DFT results

crystal; symmetry; case; method; remark; result; experiment
gallium-doped TiO₂ anatase (2 Ga in place of titanium and 1 vacant oxygen site in 8 formula units); -; lowest arrangement found, stress-free, space group C2/m, the ideal anatase cell's axes a ≤ b, single domain at 0 K and fixed strain; DFT (LDA); "the same calculation in r2SCAN+rVV10 missed its lab check; the anatase cell is probably only metastable"; "mean zero-frequency dielectric permittivity ε(0) 20.9; static εr (E ∥ a) 20.6; static κ along the b axis 24.7; zero-frequency relative permittivity for E ∥ c 17.5"; -
a-SiO₂ (4.1 OH/nm²); -; "bis(ethylcyclopentadienyl)ruthenium adsorbed on a full inhibitor layer of hexamethyldisilazane (bound by SiMe3(NHSiMe3) + H* → SiC3H9* + SiC3H11N; 2.8 per nm²), less one molecule per cell,, 1.45 nm² cell"; r²SCAN+rVV10; "not checked against measurements; one patch of a glass that a learned potential made; the slab has a lower form"; E_ads of the molecule (negative = bound) -0.74 eV; -
amorphous In-Zn oxide (In:Zn = 1:1); -; "O atom (bonded to 1 In and 2 Zn; to 1 In and 3 Zn without the defect; 2.75 Å from the defect) at interstitial H (charge -1; as H on metal; nearest metals Zn at 1.6 Å, In at 1.9 Å, Zn at 2.4 Å, Zn at 2.7 Å and In at 2.8 Å)"; HSE06 on r²SCAN geometries; "such values missed their lab check; a learned potential made the glass; usually not the lowest form at this charge"; C_Q (e²qQ/h) of ¹⁷O -4.09 MHz; -
[Sc(H₂PO₄)(H₂O)₅]2+ in water; -; "octahedral, singlet, ligand bound by 1 phosphoryl O, protonated at phosphoryl O ×2; ligand, in any protonation state: phosphate"; ωB97M-V/SMD//B3LYP-D4 with no outer waters; -; "intrinsic atomic orbital (IAO) charge of the Sc atom 1.51 e; IAO charge on the H₂PO₄ ligand -0.53 e; mean IAO partial charge on the H₂O ligands 0.20 e; net atomic charge of the most positive H from IAO population analysis 0.451 e"; -
InGaZnO₄ in the amorphous state; -; "Zn atom (bonded to 4 O; 3.71 Å from the defect) at interstitial H (charge -1; as H on metal; nearest metals In at 1.9 Å, In at 2.0 Å, Zn at 3.3 Å, Zn at 3.3 Å and Ga at 3.3 Å)"; DFT-r2SCAN; "such values missed their lab check; a learned potential made the glass; usually not the lowest form at this charge"; "⁶⁷Zn quadrupolar coupling constant C_Q -20.6 MHz; asymmetry parameter η of the electric field gradient tensor 0.83"; -
gaseous [La(NH2)3]2; -; -; PBE0-D3(BJ); -; "electric dipole moment 0.02 D; HOMO level -5.98 eV; theoretical ΔE_HOMO-LUMO 5.15 eV; ZPE correction to the electronic energy 382.6 kJ mol⁻¹; standard molar entropy S°_m(298 K) 536 J/(mol K); calculated harmonic wavenumber of the strongest IR absorption band 577 cm⁻¹"; -
bond scission of adsorbed Ru(CH₂CHCHCH₂)(CO)₃ that gives Ru(CH₂CHCHCH)(CO)₃* and H* on ruthenium (0001); -; -; optB88-vdW//rev-vdW-DF2; the same calculation in rev-vdW-DF2 missed its lab check; "transition-state energy relative to the adsorbed reactant 0.34 eV; saddle-point energy with respect to the gaseous reactant -3.66 eV"; -
dissociative electron attachment to gas-phase SiH₄ yielding SiH₃⁻ + H; -; -; B2GP-PLYP-D3(BJ)//ωB97X-D3(BJ); not checked against measurements; 0 K thermochemical threshold energy 2.57 eV; -
hydroxylated monoclinic HfO2(-111), with 2.3 terminal OH and 2.3 bridging OH per nm²; -; Si atom (bonded to 3 H and N, and to O of the surface) of intact adsorbed SiH3(NiPr2), coverage 0.76 per nm²; r²SCAN ΔSCF on r²SCAN+rVV10 geometries; not checked against measurements; "Si 2p3/2 XPS chemical shift vs. the Si atom bonded to 3 H and N in the free SiH₃(NiPr₂) molecule -0.52 eV; initial-state part of the Si 2p3/2 shift (relative to Si bonded to 3 H and N in gaseous SiH3(NiPr2)) 1.00 eV; final-state (screening) part of the Si 2p3/2 shift (relative to Si bonded to 3 H and N in gaseous SiH3(NiPr2)) -1.52 eV"; -
Sc,Ta-codoped polar orthorhombic Hf₀.₅Zr₀.₅O₂ (Pca2₁) with 12.5% Sc and 12.5% Ta on the cation sites; -; stress-free, one quasi-random Hf12Zr12Sc4Ta4O64 cell, single domain, axis 1 the long one and 3 along the polarization as counted from fluorite; DFT-PBEsol; not checked against measurements; "elastic constant C11 359 GPa; elastic constant C22 379 GPa; elastic constant C33 369 GPa; elastic constant C23 124 GPa; elastic constant C13 105 GPa; elastic constant C12 139 GPa"; -
threefold-coordinated Si atom with one dangling bond and three Si neighbours, near the interface between SiO₂ and Si(001); -; 0.7 Å into the Si from interface 2, total charge +1, reaction: Si-H + H on an anion → bare Si + H2; DFT-r2SCAN; "one path at one site in one model; the reactants have a lower arrangement; the same calculation in HSE06 missed its lab check"; energy of the initial state with respect to a lone neutral dangling bond, a free H₂ molecule and a hole at the Si VBM 0.40 eV; -
gas-phase dissociation CoCp(N2) → Co(N2) + Cp; -; -; ωB97M-V//ωB97X-D3(BJ); "not checked against measurements; a ground state's spin is unsure; spin-contaminated"; 0 K bond dissociation energy 3.68 eV; -
reaction Al(iPr-amd)I* → AlI* + iPr-amd* on Al/Co-terminated CoAl(110); -; iPr-amd: N,N'-diisopropylacetamidinate; harmonic transition-state theory on r²SCAN+rVV10//rev-vdW-DF2; "the same calculation in rev-vdW-DF2 missed its lab check on barriers; a bond is so stretched that an adsorbate may be little more than its pieces; the program warned about an electronic state; the barrier may be far too high, as the path may not begin at the reactant's lowest pose; the slab's lower magnetic state isn't used"; "log10 of the rate constant of the forward reaction in s⁻¹ at 200 °C -6.4; log10 of the rate constant of the forward reaction in s⁻¹ at 300 °C -3.5; log10 of the rate constant of the forward reaction in s⁻¹ at 400 °C -1.4"; -
bare (110) face of RuAl; -; "Co atom (in C2CoNO3; bonded to 2 C and N, and to 2 Al of the surface) of reacted Co(CO)3(NO) (split into C2CoNO3 (on Al and Ru) and CO (on Ru)), coverage 1.00 per nm²"; RPBE ΔSCF on r²SCAN+rVV10 geometries; "its lab check passed, but had no case like this; its calibration, in a metal, may not carry over; other products may be lower; less sure for a transition metal in a compound"; cobalt 2p3/2 electron binding energy below the Fermi level after calibration against a single experimental peak 778.74 eV; -
F/AlN(0001) (top Al atoms 3/4 NH₂, 1/4 NH₃); -; coverage 1.00 per nm²; ωB97M-V//r²SCAN+rVV10; "not checked against measurements; the slab has an unscreened polarization field"; "adsorption energy (negative if bound) -1.85 eV; E_ads (vs. ½ F₂) -1.03 eV"; -
periodic bulk crystal of SnF₄; I4/mmm; etch reaction SnF4(s) + 4 Hacac(g) → Sn(acac)4(g) + 4 HF(g); HSE06-D3(BJ)//r²SCAN+rVV10; only r2SCAN+rVV10 has a lab check's verdict; overall ΔE per removed atom 2.22 eV; -
gas-phase ion-pair formation e⁻ + Cu(nacnac)(CO) → Cu(CO)⁻ (as loosely held pieces) + nacnac⁺ (rearranged) + e⁻; -; nacnac: N,N'-dimethyl-2,4-pentanediiminato; ωB97M-V//ωB97X-D3(BJ); "not checked against measurements; a ground state's spin is unsure"; 0 K thermochemical threshold energy 7.97 eV; -
reaction SiCl* + H* → HCl* + Si* on Co/Si-terminated CoSi(100); -; -; optB88-vdW//rev-vdW-DF2; not checked against measurements; ΔE of reaction with adsorbates at infinite separation 0.97 eV; -
Si (silicon); -; complex of interstitial hydrogen and interstitial carbon, charge 0, C1 symmetry, atom: the defect's C, with 1 H and 3 Si as neighbours; DFT-r2SCAN; -; "on-site force constant along the stiffest axis (all other atoms fixed) 35.5 eV/Å²; intermediate principal value of the onsite force-constant tensor Φii (all other atoms clamped) 25.9 eV/Å²; on-site IFC (softest axis, other atoms fixed) 19.2 eV/Å²"; -
orthorhombic Cu₄O₃; Fddd; -; optB88-vdW//rev-vdW-DF2; "open d shells are described poorly without a U; only collinear orders in a small cell were searched"; "net magnetisation per formula unit 0.00 Bohr magnetons; maximum local magnetic moment 0.39 Bohr magnetons"; Cu4O3 (I41/amd): ordered moment = 0.46 μB (single crystal, for Cu, single-crystal neutron diffraction)
the gas-phase dissociative ionization e⁻ + SnH2Ph → SnHPh⁺ + H + 2 e⁻; -; -; ωB97M-V//ωB97X-D3(BJ); not checked against measurements; 0 K thermochemical threshold energy 9.77 eV; -
the gas-phase abstraction Pt(MeCp)(CH3)3 + OH → Pt(cyclo[C(CH2)CHCHCHCH])(CH3)3 + H2O; -; -; ωB97X-D3(BJ); -; "ΔS‡(298 K, 1 bar) relative to separated reactants on the doublet surface -150.1 J/(mol K); ΔE_ZPE (doublet TS minus separated reactants) -3.2 kJ mol⁻¹"; -
amorphous In-Ga-Zn-O (In:Ga:Zn = 4:2:3); -; "In atom (bonded to 6 O; 2.69 Å from the defect) at an O vacancy holding two H (charge +2; as one H on metal and a hydroxyl; the missing O was bonded to 3 In; nearest metals In at 2.1 Å, In at 2.5 Å, Zn at 2.8 Å, In at 2.9 Å and Zn at 3.4 Å)"; LAK on r²SCAN geometries; "such values missed their lab check, which had only other elements; a learned potential made the glass"; ¹¹⁵In NMR quadrupolar coupling parameter C_Q 214 MHz; -
gaseous ZnMe(hmds); -; name: (bis(trimethylsilyl)amido)(methyl)zinc; binary-encounter-Bethe (BEB) theory on Hartree-Fock orbitals with an ωB97M-V threshold; not checked against measurements; "electron-impact TICS at 10 eV 0.278 Å²; electron-impact TICS at 12 eV 0.953 Å²; electron-impact TICS at 15 eV 3.39 Å²; electron-impact TICS at 20 eV 10.6 Å²; electron-impact TICS at 30 eV 20.7 Å²; electron-impact TICS at 50 eV 29.1 Å²"; -